PBEsol run on Al3P2As (space group C2/m) (remark: doubtful) finished: total (electronic + ionic) dielectric constant = 14.1
vdW-DF2 run on In2Ga2PAs3 (space group P3m1), +3.6% uniaxial strain along [0001], other dimensions held finished: strain energy = 10.34 meV/atom, uniaxial normal stress (compression negative) = 3.049 GPa
HSE06 run on V4C3 (space group C2/m) finished: θD from elastic constants = 779.4 K
PBEsol run on Ti2InB6 (space group R-3m) finished: E_f = -0.41 eV/atom
PET-MAD-S 1.6 (machine-learned potential) run on TiPt2In (space group P4/mmm), on the lattice of ScPt2In finished: lowest optical phonon frequency at Γ (imaginary shown as negative) = 41.20 1/cm
r²SCAN+D3(BJ)-ATM run on CsInCl3 (space group R-3) finished: highest Gamma-point phonon wavenumber of the calculated cell = 260.6 1/cm
PBEsol run on Li2GaScO4 (space group P2/m) (remark: without LO-TO splitting) finished: highest Γ-point phonon frequency = 585 1/cm
PET-OMat-S+D3(BJ) (machine-learned potential) run on WSSe (space group R3m), at 2 GPa finished: atomic volume = 18.0 Å3/atom
r2SCAN run on La3SbBi2 (space group P-3m1) finished: E_f = -1.39 eV/atom
TASK run on Cs4IrO4 (space group C2/m) finished: magnetization M = 0.33 μ_B/atom
HSE06 run on Ca3Zn3S4Te2 (space group P3m1) (remark: doubtful: it includes the strain energy of another functional's geometry) finished: E_f = -1.16 eV/atom
PBE0 run on Cu2InGaTe4 (space group I-4), +1.5% biaxial strain in the (110) plane finished: calculated direct band gap = 1.544 eV [measured: Cu2InGaTe4 (alloy, I-42d): band gap 1.27 eV (film, optical absorption)]